Computed values

Sn₂HfS₆ (P3̄m1, no. 164), -3% biaxial strain parallel to (0001), zero out-of-plane strain | PBE+D3(BJ) | calculated minimum direct band gap 1.336 eV
BiNbSe₄ (P6̄m2, no. 187) | PBE | DOS near E_F (about ±0.2 eV) 0.848 states/eV per atom
In₄Al₂N₄AsP (Cm, no. 8), +1% [010] uniaxial strain | LDA | strain energy 0.709 meV atom⁻¹ | σ (uniaxial, tension positive) 1.241 GPa
CsGeBrI₂ (Pmm2, no. 25) | PBEsol | ρ 4.658 g/cm³ | mean nearest-neighbour distance 2.974 angstrom | unit-cell edge length a 5.816 angstrom | lattice parameter b 8.075 angstrom | lattice parameter c 8.186 angstrom | mean first-shell distance ⟨R⟩ for the Br site 2.563 angstrom
Ag₂LaNdO₄ (I4̄m2, no. 119), fixed Na₂LaNdO₄ cell | PBEsol | DOS near E_F (about ±0.2 eV) 1.484 states/eV per atom | spin polarization ratio near the Fermi energy 97.71 % | largest atomic spin magnetic moment 2.750 μB
GeBiSbTe4, sheet, -0.5% biaxial strain in its plane | revPBE (remark: doubtful) | E_vac − E_CBM 4.80 eV
ScIn₂YN₄ (P3m1, no. 156) | PBEsol0 | calculated minimum direct band gap 2.361 eV
BaSrGe₂O₆ (P4/mmm, no. 123) | rigid-ion Morse (force field) | B_0 194 GPa
WTaCAl (R3m, no. 160) | PW91 | frequency of the lowest Γ-point optical mode (negative values denote imaginary frequencies) 120.2 cm⁻¹
MgHgZn₂Te₄ (P4̄m2, no. 115), -2.25% [100] uniaxial strain | r2SCAN (remark: without LO-TO splitting) | highest-frequency Γ mode without LO–TO splitting 288 cm⁻¹
Pb₃ZrHf₂O₉ (Pmm2, no. 25) | r2SCAN+rVV10 | conduction-band effective mass 0.32 m_0
Cs₄BiTaCl₁₂ (P3̄m1, no. 164) | r2SCAN (remark: doubtful: it includes the strain energy of another functional's geometry) | ΔE_f -1.85 eV atom⁻¹
pyrophanite (manganese titanate) (R3̄, no. 148), [0001] axis strained by +2%, remaining dimensions unchanged | SCAN | calculated minimum direct band gap 1.850 eV
TaNb2C3 (Immm) | LAK | DOS near E_F (about ±0.2 eV) 0.313 states/eV per atom
Mo₇Ag (C2/m, no. 12), (001)-plane biaxial strain: -1% | EAM (force field) | cell volume per atom 15.8 Å^3/atom
iron (I4/mmm, no. 139) | PBE | unit-cell edge length a 2.419 angstrom | lattice parameter c 3.680 angstrom | ρ 8.614 g/cm³ | mean nearest-neighbour distance 2.419 angstrom [experimental value: Fe (Im-3m): density 7870 kg/m³ (at STP)]
W₂MoReSe₈ (P3m1, no. 156), under 8 GPa pressure | PBE | DOS near E_F (about ±0.4 eV) 0.237 states/eV per atom | largest atomic spin magnetic moment 0.000 μB
cubic perovskite rubidium manganese fluoride, (001)-plane biaxial strain: +2% | PBE+U | magnetic moment per atom 0.00 μB per atom
CsKAgAuCl₆ (F4̄3m, no. 216) | optB88-vdW | DOS near E_F (about ±0.2 eV) 0.237 states/eV per atom
CaHfNi₂C₂ (P4̄m2, no. 115), (001)-plane biaxial strain: -2% | LDA | out-of-plane strain normal to (001) 1.206 %
Co₂NiAl (I4/mmm, no. 139), applied [100]–[001] shear of +1.5% | PBEsol | DOS near E_F (about ±0.2 eV) 1.162 states/eV per atom | avg. Fermi velocity v_F 2.282 10⁵ m/s | spin polarization ratio near the Fermi energy -63.84 % | largest atomic spin magnetic moment 1.175 μB | strain energy 1.061 meV atom⁻¹ | τ_shear 2.060 GPa
cesium peroxide (F4̄3m, no. 216), under 1 GPa pressure | PBE | DOS near E_F (about ±0.2 eV) 3.295 states/eV per atom | avg. Fermi velocity v_F 0.904 10⁵ m/s | enthalpy relative to the Immm phase 685.3 meV atom⁻¹
In2CO (P3m1) | PBE | Θ_D (elastic) 301.5 K
KScSn₂O₆ (Amm2, no. 38) | SevenNet-0+D3(BJ) (machine-learned potential) | ΔE_f -2.07 eV atom⁻¹
Ga2AlN3 (Cm) | PBE | cell volume per atom 11.4 Å^3/atom
PtCu5 (P4/mmm) | RPBE | calculated band gap 0.00 eV
SiGe (Imm2), +1% biaxial strain in the (001) plane | GFN1-xTB (tight binding) (remark: doubtful: the gap is so narrow that the bands may be crossed or inverted) | calculated minimum direct band gap 0.090 eV
Ti₂Pt₃Se₁₀ (P3̄m1, no. 164) | PET-OMat-S (machine-learned potential) (remark: doubtful: it includes the strain energy of another functional's geometry) | ΔE_f -0.65 eV atom⁻¹
HfZrTi₂Si₂Ge₂ (Pm, no. 6), (100)-plane biaxial strain: -2% | PBEsol | DOS near E_F (about ±0.4 eV) 0.383 states/eV per atom
Ni₃Ag₃Sn₂ (Pm, no. 6), [100] axis strained by +1.6%, remaining dimensions unchanged | PBEsol | DOS near E_F (about ±0.2 eV) 0.483 states/eV per atom | strain energy 1.544 meV atom⁻¹ | σ (uniaxial, tension positive) 2.122 GPa
SrAl2HfO6 (R32) | SevenNet-l3i5 (machine-learned potential) | ΔE_f -3.00 eV atom⁻¹
rhombohedral graphite (carbon) (R3̄m, no. 166), (0001)-plane biaxial strain: -2% | rev-vdW-DF2 | cell volume per atom 8.3 Å^3/atom [experimental value: unstrained C (R-3m): volume 8.74 Å³/atom (diffraction)]